When K2NaNbSe4 (001) (I-42m) (thickness t = 10.9 Å) is calculated with LDA, the IP is 5.45 eV.
When MgCd2Hg2Te5 (Cm) is calculated with PBE0, the calculated largest gap near E_F is 1.708 eV and the calculated HOMO-LUMO energy gap ΔE_HL is 1.708 eV.
We ran PBEsol on FeN6Ti5 (010) (C2/m) (thickness t = 4.5 Å) (remark: not the ground state) and found that its net spin moment is 0.27 μ_B/atom.
We ran AM05 on a neutral manganese-on-gallium antisite (Mn_Ga) in GaMnMoN (P-3m1) (32 atoms per supercell, pure elements as reference) (remark: doubtful: it includes the strain energy of another functional's geometry) and found that its ΔE_f is 0.94 eV.
When AgCo3Nb2 (Ama2) is calculated with PBEsol, the wavenumber of the lowest-lying optical phonon at the Brillouin zone centre (negative if imaginary) is 68.84 cm⁻¹.
Experimentally, MgO4V2 (I41/amd) has an ordered moment of 0.7 μB (for V, neutron diffraction). When MgO4V2 (I4_1/amd) is calculated with v2-sregTM, the DOS near E_F (about ±0.4 eV) is 0.443 states/eV per atom and the maximum local spin moment is 1.657 μ_B.
We ran r2SCAN on Al3In5P8 (C2/m) and found that its DOS near E_F (about ±0.4 eV) is 0.221 states/eV per atom.
When Au2Ba (110) (I4_1/amd) (thickness t = 6.3 Å) is calculated with EV93, the DOS near E_F (about ±0.2 eV) is 0.212 states/eV per atom.
We ran HSE06 on Ca2FeN2 (001) (C2/m) (thickness t = 11.2 Å) (remark: not the ground state; doubtful) and found that its electron affinity (EA) is 1.21 eV.
When a two-dimensional crystal of 1T'-tungsten ditelluride (P2_1/m) (4 ML) is calculated with r2SCAN+D3(BJ), the energy of cleavage is 0.45 J m-2.
We ran WC on a neutral rubidium-site vacancy (V_Rb) (11-fold site) in CuO7Rb4Si2 (P-1) (28 atoms per supercell, pure elements as reference) (remark: doubtful: it includes the strain energy of another functional's geometry) and found that its ΔE_f is 3.47 eV.
We ran r2SCAN on a neutral indium-on-zinc antisite (In_Zn) in In3Zn2 (P6_3/mmc) (30-atom host supercell, Zn-rich regime) (remark: doubtful) and found that its ΔE_f is 0.09 eV.
We ran r2SCAN on AgIrO6PdPt (R3) and found that its mass density is 9.903 g/cm³, its mean nearest-neighbour (NN) spacing is 2.031 Å, its a is 5.349 Å, its c-axis lattice parameter is 14.16 Å, its average bond length from Pt to its 6 closest atoms is 2.096 Å and its average bond length from Pd to its 6 closest atoms is 2.094 Å.
We ran r2SCAN+D3(BJ)-ATM on the (110) surface of NbRu5Al4 (P4/mmm) (8.6 Å film) and found that its DOS near E_F (about ±0.2 eV) is 0.739 states/eV per atom.
We ran r2SCAN on a neutral calcium-site vacancy (V_Ca) (12-fold site) in Ca2La2Ru (P4/mmm) (30-site supercell) and found that its DOS near E_F (about ±0.4 eV) is 0.933 states/eV per atom.
When Ga4PtY (Cmcm) is calculated with r2SCAN, the a is 4.237 Å, the unit-cell parameter b is 15.34 Å, the c-axis lattice parameter is 6.698 Å, the mass density is 8.590 g/cm³, the mean nearest-neighbour (NN) spacing is 2.597 Å and the shortest interatomic distance is 2.458 Å.
When a gold-on-copper substitution (Au_Cu) (4-fold site) in AgAs4Cu3Sr2 (C222) (substituted fraction x = 1/9) is calculated with r2SCAN, the substitution energy is -0.10 eV.
We ran MACE-MPA-0 (machine-learned potential) on Co3Cr2Fe3Mn3Si5 (R3m) and found that its bulk modulus K is 177 GPa.
We ran PBEsol on In2AlSb3 (Pmmn) and found that its a is 5.009 Å, its unit-cell parameter b is 5.856 Å, its c-axis lattice parameter is 10.52 Å, its mass density is 6.693 g/cm³, its mean nearest-neighbour (NN) spacing is 2.934 Å and its shortest interatomic distance is 2.913 Å.
When MgGaAlSe2STe (P1) is calculated with SCAN+rVV10, the V/N is 25.9 Å³ per atom.
We ran r2SCAN+rVV10 on CoGeZr (010) (Pnma) (thickness t = 3.9 Å) and found that its electron work function is 4.42 eV.
We ran HISS on neutral helium in an interstitial position (He_i) in Pt4Si3Sr2 (C2) (36-site supercell) and found that its DOS near E_F (about ±0.4 eV) is 0.378 states/eV per atom.
We ran r2SCAN on CoPd (P3m1) and found that its a is 2.668 Å and its c-axis lattice parameter is 12.77 Å.
We ran HSEsol on a neutral tin-on-tellurium antisite (Sn_Te) (site 4 of 4) in SnTe8Zr3 (P6_3mc) (24-site supercell) and found that its DOS near E_F (about ±0.4 eV) is 0.288 states/eV per atom.
We ran HSE06 on a neutral lanthanum-on-palladium antisite (La_Pd) in As2La2Pd (P6_3/mmc) (30 atoms per supercell, pure elements as reference) (remark: doubtful: it includes the strain energy of another functional's geometry) and found that its ΔE_f is 2.96 eV.
When GeSe5Sn4 (110) (I4) (thickness t = 13.1 Å) is calculated with HISS, the electron affinity (EA) is 3.58 eV.
We ran mTASK on V4W (0001) (R-3m) (thickness t = 13.0 Å) and found that its DOS near E_F (about ±0.2 eV) is 1.304 states/eV per atom.
We ran r2SCAN on a (110) thin film of Al2Ca4N (ca. 8 Å thick, in the ordered crystal's own setting, outermost Ca sites occupied by Sr) and found that its DOS near E_F (about ±0.2 eV) is 0.418 states/eV per atom.
When Ge2RuSc6 (10-10) (P-62m) (thickness t = 12.5 Å) is calculated with r2SCAN, the electron work function is 2.97 eV.
When a vanadium-on-molybdenum substitution (site 1 of 2) in Hg2Mo2O7 (P-1) (substituted fraction x = 1/8) is calculated with r2SCAN, the substitution energy is 0.93 eV.
When BSe (R-3m) is calculated with r2SCAN+rVV10, the V/N is 16.3 Å³ per atom.
We ran HSE06 on the (11-20) surface of KMnVF6 (P312) (8.2 Å film) and found that its IP is 6.70 eV.